DFT results

SbNSe (P2₁/c) was studied in rev-vdW-DF2, where its hole mass (harmonic mean over directions) equals 0.275 m_e.

Ba₃Tb₂O₅Cl₂ (I4/mmm) was studied in HSE06, where its magnetic moment equals 1.0 μB/atom.

ScPt₅As (P4/mmm) was studied in HSE06, where its volume equals 16 Å³/atom.

Within r2SCAN, Li2HfF6 (P-31m) is found to have a volume of 11 Å³/atom. In the lab, it shows a volume of 11.06 Å³/atom (293 K, diffraction).

Within r2SCAN, Pt₅PdZn₄ (P4/mmm) is found to have a volume of 14 Å³/atom.

Within PBEsol+SOC, a 2D form of PuCl₃ (plutonium trichloride) (remark: doubtful) is found to have a density of states within about 0.2 eV of the Fermi level of 1.952 states/eV per atom.

Within PBEsol+SOC, Y₂MnZn₄Ga₃ (P4̄m2) is found to have a density of states within about 0.2 eV of the Fermi level of 0.458 states/eV per atom, a largest spin moment on one atom of 3.537 μB and a largest orbital moment on one atom, in size of 0.012 μB.

In3Au2Co2Sb3 (P3m1) was studied in LDA (remark: doubtful: it includes the strain energy of another functional's geometry), where its formation energy equals -0.1 eV/atom.

Within HISS, AlB₄NP₄ (R3m) is found to have a volume of 12 Å³/atom.

Hg3ZnS2Te2 (P3m1) was studied in r2SCAN (remark: doubtful), where its formation energy equals -0.3 eV/atom.

Within MS0, Ca₂Co₃Zn (R3̄m) (remark: doubtful: it includes the strain energy of another functional's geometry) is found to have a formation energy of 0.0 eV/atom.

CoNi3Cu2 (P3m1) (+2.4% uniaxial strain along [11-20], other dimensions held) was studied in PBEsol (remark: doubtful), where its energy relative to the unstrained cell equals 6.406 meV/atom.

MgAl10O16 (R3m) (-0.8% uniaxial strain along [1-100]) was studied in HSE06, where its lattice constant a equals 5.625 Å, its lattice constant c equals 27.14 Å, its density equals 3.665 g/cm³, its mean distance to the nearest neighbour equals 1.811 Å, its shortest distance from Al to its first shell of neighbours equals 1.743 Å and its longest distance from Al to its first shell of neighbours equals 2.014 Å.

Within AM05, In4B2P5Sb (P3m1) (on the lattice of Ga4B2P5Sb) is found to have a calculated band gap of 0.0 eV.

Within PET-OMAD-S (machine-learned potential), Ag₂CaBr₄ (C2/m) is found to have a bulk modulus of 22 GPa.

Within HISS, UBi₂ (uranium dibismuthide) (P4/nmm) (remark: not the ground state) is found to have a magnetic moment of 1.0 μB/atom.

SrZrSb2 (R-3m) was studied in r2SCAN, where its density equals 5.754 g/cm³, its mean distance to the nearest neighbour equals 3.053 Å, its lattice constant a equals 4.307 Å, its lattice constant c equals 22.76 Å and its mean distance from the Zr site to its 6 nearest neighbours equals 2.970 Å.

Within LDA, Cs₂Rb₂HgSb₂ (R3̄m) (remark: without LO-TO splitting) is found to have a highest zone-center phonon of 213 cm-1.

Within SevenNet-0 (machine-learned potential), MgNiGa₅ (P4/mmm) is found to have a formation energy of -0.2 eV/atom.

pyrite-type palladium diselenide (under uniaxial strain of -1% in the [010] direction) was studied in PBEsol, where its energy relative to the unstrained cell equals 0.199 meV/atom and its uniaxial stress, positive in tension equals -0.519 GPa.

SrNa₂S₂ (I4/mmm) (cell parameters taken from SrAg₂S₂) was studied in PET-OMAD-S (machine-learned potential), where its shear modulus (Hill average) equals 18.52 GPa, its Young's modulus (Hill average) equals 50.34 GPa, its elastic constant C11 equals 103.7 GPa, its elastic constant C12 equals 28.23 GPa, its elastic constant C13 equals 37.48 GPa and its elastic constant C33 equals 126.0 GPa.

Sr₂CuAuIn₄ (Amm2) was studied in r2SCAN, where its formation energy equals -0.5 eV/atom.

Within r2SCAN, CaCdMo₂O₈ (I4̄) (cell parameters taken from SrCaMo₂O₈) is found to have an onset of strong absorption (10 per μm) of 4.137 eV, a reflectance at 589 nm of 14.99 %, a refractive index at 589 nm of 2.264, an extinction coefficient at 589 nm of 0.000, a refractive index at 193 nm of 2.301 and an extinction coefficient at 193 nm of 0.694.

Ge₃SSe₃Te₂ (P3m1) was studied in mBEEF, where its density of states within about 0.2 eV of the Fermi level equals 0.457 states/eV per atom.

C14H8Fe2N6O4S4 (P-1) (at 4 GPa) was studied in HSE06+D3, where its calculated band gap equals 2.8 eV.

ZrNiGe (Pnma) (under uniaxial strain of +2% in the [010] direction) was studied in MACE-MPA-0 (machine-learned potential), where its volume equals 16 Å³/atom.

Ti₂SiGeO₈ (I4̄m2) was studied in ωB97X, where its onset of strong absorption (10 per μm) equals 9.824 eV, its reflectance at 589 nm equals 8.595 %, its refractive index at 589 nm equals 1.829, its extinction coefficient at 589 nm equals 0.000, its refractive index at 193 nm equals 1.990 and its extinction coefficient at 193 nm equals 0.000.

Within r2SCAN, Pd2CuSn (Fm-3m) (on the lattice of Ni2CuSn) (remark: without LO-TO splitting) is found to have a highest zone-center phonon of 261 cm-1.

AgBi₂S₃F (P2₁/m) was studied in PET-MAD-S 1.6 (machine-learned potential), where its formation energy equals -0.8 eV/atom.

Pt₅CuAl₄ (P4/mmm) was studied in LAK, where its density of states within about 0.2 eV of the Fermi level equals 0.256 states/eV per atom.

CdZn5STe3Se2 (Pm) was studied in PET-OMat-S (machine-learned potential), where its shear modulus (Hill average) equals 22.18 GPa, its Young's modulus (Hill average) equals 57.54 GPa, its Poisson's ratio (Hill average) equals 0.297, its longitudinal speed of sound in a polycrystal equals 3.841 km/s, its transverse speed of sound in a polycrystal equals 2.063 km/s and its elastic Debye temperature equals 229.0 K.

Ir2HgGa (P42/mmc) was studied in PBEsol, where its formation energy equals 0.1 eV/atom.